At the r²SCAN level, tetragonal barium manganese tin oxide Ba24MnSn7O40 in I-4 (remark: the magnetic order is undecided) shows a net magnetic moment of 0.04 μB per atom. At the r²SCAN level, C_i in rhombohedral Zr-Pd compound Zr3Pd4 in R-3 shows a binding energy of one added C atom of -0.13 eV, a volume that one added C atom takes up of 5.6 Å³ and a change of the cell's net moment with one C atom added of 0.00 μB. At the HSE06+D3 level, tetragonal silver mercury indium telluride AgHg2InTe4 in I-42m shows a net magnetic moment of 0.00 μB per atom. At the HSE06, as a correction to r2SCAN+rVV10 level, a (100)-oriented tetragonal MoTl2OF5 surface in I4mm (remark: the crystal distorts in a learned potential) shows an ionisation energy by HSE06 at the most stable face of 6.52 eV and an electron affinity by HSE06 of 3.42 eV. According to rev-vdW-DF2, orthorhombic HfGeTe4 in Cmc21 has a formation energy of -0.45 eV per atom. According to r2SCAN+rVV10, monoclinic barium tin sulfide Ba2SnS4 in P21/c has a volume of 28.7 Å³ per atom. Experimentally, Ba2SnS4 (Pna21) has a volume of 29.54 Å³/atom (diffraction). At the HSE level, monoclinic FeSn16B7F56 in Cm shows a theoretical band gap with spin-orbit coupling of 2.98 eV. At the HSE level, orthorhombic gadolinium vanadium oxide GdV2O4 in Pnma shows a volume of 11.0 Å³ per atom. At the r²SCAN level, tetragonal Fe-Ni-Ga compound FeNi9Ga2 in P4/mmm shows a density of 9.10 g/cm³, an energy above competing phases of -1 meV/atom, a cohesive energy of 4.58 eV/atom and a states at Fermi level of 0.46 per eV per atom. According to r²SCAN, orthorhombic cadmium zinc titanium oxide CdZn11Ti24O60 in Imm2 has a theoretical band gap of 3.33 eV. According to r²SCAN, a (110)-oriented monoclinic Zr6CN2 surface in C2/m has a surface energy of 2.03 J/m². At the r²SCAN level, the (210) surface of YGe64 in P-43m shows a surface energy of 1.02 J/m².